We ran r²SCAN on CaBiTe3 (space group C2/m) and found that its density is 5.084 g/cm³, its mean distance to the nearest neighbour is 3.029 Å, its lattice constant a is 17.88 Å, its lattice constant b is 5.206 Å, its lattice constant c is 9.795 Å and its β of the conventional cell is 115.1 °.

When RbKHgO2 (space group I4mm) is calculated with HSE, the theoretical band gap is 3.41 eV.

We ran GGA-PBEsol on Ca2Li3Ga (space group Cm) and found that its longitudinal speed of sound in a polycrystal is 4.471 km/s, its transverse speed of sound in a polycrystal is 2.518 km/s and its elastic Debye temperature is 289.0 K.

We ran PET-OMAD-S (machine-learned potential) on Ta (space group Im-3m) (-1.5% biaxial strain in the (111) plane) and found that its volume is 17.5 Å³ per atom. When unstrained Ta (Im-3m) is measured, the volume is 18.06 Å³/atom (diffraction).

When TiMo2Pt2Al3 (space group P4mm) is calculated with r2SCAN+SOC, the theoretical band gap is 0.00 eV.

We ran r2SCAN+SOC on RhRu (space group Pm-3m) and found that its net moment is 1.18 μB per atom.

When MoCu3 (space group Pmmn) (at the lattice parameters of MoNi3) is calculated with HISS, the theoretical band gap is 0.00 eV.

When YIrH6 (space group R-3m) is calculated with PET-OMat-S (machine-learned potential), the lowest optical phonon at the zone centre (negative if imaginary) is -59.99 cm⁻¹.

When B20 NiSi (space group P213) (+2.4% uniaxial strain along [111]) is calculated with TASK, the density of states within about 0.2 eV of the Fermi level is 0.291 states/eV per atom.

We ran rev-vdW-DF2 on bismuth selenoiodide (space group C2/m) and found that its volume is 34.5 Å³ per atom. Experiment gives BiSeI (Pnma) a volume of 32.34 Å³/atom (293 K, diffraction).

When ZrPtS2Se2 (space group Pm) is calculated with r2SCAN+D3(BJ) (remark: doubtful: the cell and its end members may not have kept one structure), the energy of mixing from PtSSe and ZrSSe in the P3m1 structure is 79.07 meV/atom.

We ran HISS+SOC on Si2GeSn (space group P3m1) (remark: doubtful) and found that its theoretical smallest direct gap is 0.312 eV.